First-principles data

Q: What does hybrid DFT (HSE06) give for Pr2CuNi3B4 (C222, #21)?
A: The theoretical energy band gap is 0.00 eV.

Task: estimate the evGW0@r²SCAN result for Sn2Pb2S2TeSe (Pm, #6).
Answer: theoretical energy band gap 1.09 eV

Task: estimate the rSCAN result for LiCaP (P4/nmm, #129).
Answer: theoretical energy band gap 1.42 eV

Q: What does hybrid DFT (HSE06) give for BiSbGeO5 (Cm) (+2.4% uniaxial strain along [001])?
A: The theoretical energy band gap is 3.42 eV.

Task: estimate the hybrid DFT (HSE06) result for ScTiSnN (P-6m2, #187).
Answer: theoretical energy band gap 0.00 eV

Q: What does hybrid DFT (HSE06) give for KMgRhH6 (F-43m, #216)?
A: The theoretical energy band gap is 4.23 eV.

Task: estimate the hybrid DFT (HSE06) result for MgCu4Sn-type MgYNi4.
Answer: theoretical energy band gap 0.00 eV

Task: estimate the HISS result for SbTaO4 (Cmc21, #36).
Answer: theoretical energy band gap 4.48 eV
Measurements on SbTaO4 (Pna21) find a band gap of 3.7 eV (powder, diffuse reflectance).